Compound & Symmetry & System & Functional & Total magnetic moment per atom [μB/atom] & measured \\
\hline
rhombohedral TiAl3O6 & R3 & +2.25% biaxial strain in the (0001) plane, other dimensions held & LDA & 0.1 & - \\
hexagonal V3ReS8 & P-6m2 & at 0.5 GPa & PBEsol & 0.2 & - \\
orthorhombic Mn3Co3In2N2 & Pmmm & - & PBE & 0.7 & - \\
cubic NiFe & Pm-3m & - & PBE & 1.8 & Fe0.5Ni0.5 (alloy, Fm-3m): saturation moment per atom = 1.69 μB (experimental value quoted from Swartzendruber et al.) \\
Co8Si3Ge & Pm & spins ferromagnetic & LDA & 0.2 & - \\
trigonal TaReS3Se & P3m1 & - & HSE06 & 0.1 & - \\
tetragonal Fe3Co3Mg2C2 & P4mm & on the lattice of Fe3Co3Zn2C2 & r2SCAN & 0.7 & - \\
Heusler MnRh2Ge & - & - & AM05 & 1.2 & saturation moment per atom = 1.07 μB (L21, spontaneous magnetisation at 4.2 or 5 K) \\